## BeTe (beryllium telluride) (F-43m, cubic), +0.75% biaxial strain in the (001) plane
GGA-PBEsol results
theoretical density: 5.089 g/cm^3
⟨d_NN⟩: 2.437 Å
shortest Te–neighbor distance in the first coordination shell: 2.437 Å
largest Te–ligand distance in the first coordination shell: 2.437 Å
lattice strain Δd/d_0 of the (001) planes: -0.612 %
measured: unstrained BeTe (zincblende, F-43m): density = 5.09 g/cm³ (calculated (X-ray) density)

## Ni3Si (Pm-3m), -1.6% uniaxial strain along [111]
PET-MAD-S 1.6 (machine-learned potential) results
average volume per atom: 10.3 Å^3/atom

## Al2Sn (Fm-3m)
MACE-MPA-0 (machine-learned potential) results
lowest zone-center optical phonon frequency (negative if imaginary): 164.1 1/cm

## LiPt (P-6m2, hexagonal)
GGA-PBEsol results
average band velocity magnitude at E_F: 8.708 10⁵ m/s
shear modulus (VRH average): 57.32 GPa
Young's modulus (Voigt–Reuss–Hill average): 149.9 GPa
C11: 313.8 GPa
C12: 134.0 GPa
C13: 45.58 GPa

## hcp hafnium (P63/mmc, hexagonal), +1.5% shear strain between [0001] and [11-20]
r²SCAN results
density of states within about 0.2 eV of the Fermi energy: 0.673 states/eV per atom
isotropically averaged Drude plasma energy: 4.269 eV
(ρλ)_avg over directions: 14.09 10⁻¹⁶ Ω m²
energy relative to the unstrained structure: 0.928 meV atom⁻¹
τ_shear: 0.903 GPa

## La3NSc (Pm-3m, cubic)
LDA+SOC results
density of states within about 0.2 eV of the Fermi energy: 1.088 states/eV per atom

## As2BGa (P-4m2, tetragonal), -2.4% uniaxial strain along [110]
PET-MAD-S 1.6 (machine-learned potential) results
energy relative to the unstrained structure: 4.200 meV atom⁻¹
longitudinal stress in uniaxial tension (+) or compression (−): -2.993 GPa

## B1 lead(II) sulfide, at 2 GPa
r²SCAN results
average volume per atom: 25.8 Å^3/atom
measured: PbS (Fm-3m) at ambient pressure: volume = 25.86 Å³/atom (120 K, diffraction)